Simulation summary

HSE06 run on rhombohedral Hg2SeTe (R3m, no. 160), using the Cd2SeTe cell parameters finished: calculated band gap = 0.00 eV
r2SCAN run on AlB2-type WB2 (P6/mmm, no. 191) finished: DOS within ~0.2 eV of E_F = 0.442 states/eV per atom, mean Fermi velocity ⟨v_F⟩ = 7.548 10⁵ m/s
HISS run on D022 VPd3 (I4/mmm, no. 139), +2% (001) biaxial strain (remark: doubtful: the cell isn't fully relaxed) finished: magnetization M = 0.68 μB/atom
r2SCAN+SOC run on orthorhombic TiTaW2Si2 (Fmm2, no. 42) finished: DOS within ~0.2 eV of E_F = 0.700 states/eV per atom
PBEsol run on triclinic Sn2Ta3SbO12 (P1, no. 1) finished: speed of sound (longitudinal, polycrystalline) = 5.069 km/s, speed of sound (shear waves, polycrystal) = 2.919 km/s, Debye temperature from elastic constants = 411.7 K
HSE06 run on tetragonal Ti2Au3Ag (P4mm, no. 99), using the Sc2Au3Ag cell parameters finished: calculated band gap = 0.00 eV
rev-vdW-DF2 run on tetragonal CuNb2Sb3 (P-4m2, no. 115) finished: calculated band gap = 0.00 eV
r2SCAN run on orthorhombic Cu3VS2Te2 (Cmm2, no. 35) finished: minimum optical phonon frequency ω_min at the Γ point (imaginary modes negative) = 71.26 cm-1
HSE06 run on tetragonal HfZr2Ru3 (P4/mmm, no. 123) finished: DOS within ~0.2 eV of E_F = 0.173 states/eV per atom
OFR2 run on orthorhombic ZrPb (Cmcm, no. 63) (remark: doubtful) finished: mean Fermi velocity ⟨v_F⟩ = 3.198 10⁵ m/s
PBEsol run on orthorhombic Sc2S2Te (Immm, no. 71) (remark: doubtful) finished: ε(0) = 22.1
MACE-MPA-0 (machine-learned potential) run on tetragonal CuNiBi2In8 (I4/mmm, no. 139) finished: bulk modulus B_0 = 42 GPa
LDA run on cubic ScN (remark: without LO-TO splitting) finished: highest optical phonon frequency at Γ = 320 cm-1; vs observed: ScN (Fm-3m): highest zone-centre phonon 340.7 cm⁻¹ (film, spectroscopic ellipsometry)
PBEsol run on trigonal Hf3CN2 (P-3m1, no. 164) (remark: without LO-TO splitting) finished: highest optical phonon frequency at Γ = 611 cm-1
PET-OMat-S+D3(BJ) (machine-learned potential) run on trigonal CaZn7S5Se3 (P3m1, no. 156) finished: ΔH_f = -0.87 eV/atom
HSE12 run on monoclinic CoCd2O3 (Cc, no. 9) (remark: not the ground state) finished: magnetization M = 0.50 μB/atom
LDA run on orthorhombic Zr3Co4Ge4 (Immm, no. 71) (remark: doubtful: it includes the strain energy of another functional's geometry) finished: ΔH_f = -0.74 eV/atom
r2SCAN run on Ag2P2O7 (C2/m) finished: minimum optical phonon frequency ω_min at the Γ point (imaginary modes negative) = 58.93 cm-1
r2SCAN+D3(BJ) run on monoclinic TeS2 (C2, no. 5) finished: lattice parameter c = 4.904 Å, density = 3.920 g cm⁻³, angle β between the conventional lattice vectors a and c = 90.19 deg, min. S–1NN distance = 2.071 Å, maximum distance from S to its first-shell neighbors = 2.071 Å
PBEsol+DMFT run on PdNiGaAl (P4mm) finished: largest persistent d-electron local moment in the paramagnet = 0.046 μ_B, maximum short-time (τ = 0) d-shell moment = 0.940 μ_B, ratio of the quasiparticle effective mass to the band mass = 1.092
SevenNet-0 (machine-learned potential) run on trigonal BaIrRhO6 (P312, no. 149), uniaxial strain ε = -1% along [0001] finished: volume per atom = 15.4 Å³ per atom
DD-RSH-CAM run on orthorhombic Mg2ZnO3 (Immm, no. 71), under 4 GPa pressure finished: calculated direct band gap = 7.066 eV
WC run on trigonal ScInAlN3 (P3m1, no. 156) finished: average electron effective mass = 0.53 m0
DD-r2SCANH run on tetragonal MgCdGe2As4 (I-4, no. 82), under 3 GPa pressure finished: calculated band gap = 1.40 eV